Computed values

When Ba4Zn3Ga5 (11-21) in P-6m2 is calculated with r2SCAN, the E_surf is 0.7 J/m².
We ran G0W0 with spin-orbit coupling on GaAl3N4 in Pmn21 and found that its calculated energy band gap is 5.6 eV. Experiment gives Al0.75Ga0.25N (alloy, wurtzite, P63mc) a band gap of 5.25 eV (film, 300 K, deep-UV photoluminescence).
When Cd4TeSe3 in P-43m (temperature: 300, carriers: electrons, doping: 18) is calculated with AMSET in r²SCAN with spin-orbit coupling, the electron mobility at 300 K (AMSET) is 581 cm²/Vs, the S (AMSET, n-type, 10¹⁸ cm⁻³, 300 K) is -196 μV K⁻¹ and the AMSET power factor at 300 K and optimal electron doping is 5.3 μW/(cm K²).
We ran HSE06 on ZnAlPS in Pmn21 (temperature: 300) and found that its BTE-predicted c-direction phonon thermal conductivity κph at 300 K in HSE06 is 18.01 W/m·K.
When Rb2Te3O7 in P-1 is calculated with r2SCAN, the calculated energy band gap is 3.6 eV.
When LaAgSb2 (112) in P4/nmm is calculated with r2SCAN, the E_surf is 0.8 J/m².
When La2FeGaO6 in P21/c (gap: own, wavelength: 413, thickness: 200) is calculated with r²SCAN+U with independent particles and r²SCAN+U's gap, at long wavelengths, the independent-particle refractive index in the long-wavelength limit is 2.24 and the zero-frequency birefringence at the independent-particle level is 0.034.
When Na2AuZn in C2/m is calculated with r²SCAN, intrinsic part, bands filled at 300 K, the σSH (r2SCAN, spin ∥ spin current) is 106 ħ/e S/cm and the spin Hall conductivity (r2SCAN) is 50 ħ/e S/cm.
We ran r2SCAN on Al6IrO12 in R-3 and found that its E_form is -2.6 eV atom⁻¹.
We ran r2SCAN on Ta2Nb10RhAu3 in Pmmm and found that its E_form is -0.2 eV atom⁻¹.
When La3Pd2In3 in P-62m is calculated with r2SCAN, the B0 is 67 GPa.
When Sc2AlSi in Amm2 is calculated with r2SCAN, the B0 is 89 GPa.
When CdZn2Se3 in Cc is calculated with r2SCAN, the volume is 25 Å³ per atom.
When the (11-1) surface of LaAgTe2 in P21/c is calculated with r2SCAN, the E_surf is 0.4 J/m².
We ran r²SCAN+rVV10 on defect chalcopyrite ZnGa2Te4 in I-4 and found that its E_form is -0.4 eV atom⁻¹.
We ran AMSET without the carriers' screening of phonons (r²SCAN's bands fitted to HSE06's, with spin-orbit coupling) on AgHg2AlSe4 in I-42m and found that its ratio of POP to total scattering rate for electrons in the pristine crystal at T = 600 K is 96 %, its thermoelectric power factor (PF) anisotropy ratio, best/worst axis, with electron doping optimised for the best axis (AMSET, T = 600 K) is 1.1, its n-type PF_max at 600 K (AMSET, best axis) is 3.1 μW/(cm K²), its AMSET n-type conductivity at 600 K for n = 10¹⁹ cm⁻³ is 187 S/cm and its electron mobility at n = 10¹⁹ cm⁻³ and 600 K (AMSET) is 117 cm²/Vs.
We ran r2SCAN on Sr3Ni4Zn4 in I-43m and found that its magnetic moment is 0.0 Bohr magnetons per atom.
When MgBeGe2As4 in I-4 is calculated with r²SCAN+rVV10, the E_form is -0.3 eV atom⁻¹.
We ran r2SCAN on Ti3PdC2 in P63/mmc (remark: the magnetic order is undecided) and found that its max. atomic moment is 0.08 μB, its saturation magnetic polarisation Js is 0.06 T, its absolute value of the spin polarization at EF is 17 % and its energy gain of the FM state over the most stable alternative spin configuration is 2 meV per magnetic atom.
When Ca3(AsO4)2 in P21/c is calculated with r²SCAN+rVV10, the B0 is 66 GPa.
When Cd6GeO8 in Fm-3m is calculated with HSE06, the calculated energy band gap is 1.4 eV.
We ran r2SCAN on antiperovskite Sc3InC and found that its E_form is -0.8 eV atom⁻¹.
When Mn3Cr(PO4)4 in P-1 is calculated with r²SCAN+U, the crystallographic density Dx is 3.74 g/cm^3 and the decomposition energy ΔEd (compound minus competing phases) is 0 meV atom⁻¹.
When AgIn2AsS2 in I-4m2 is calculated with HSE06, the volume is 26 Å³ per atom.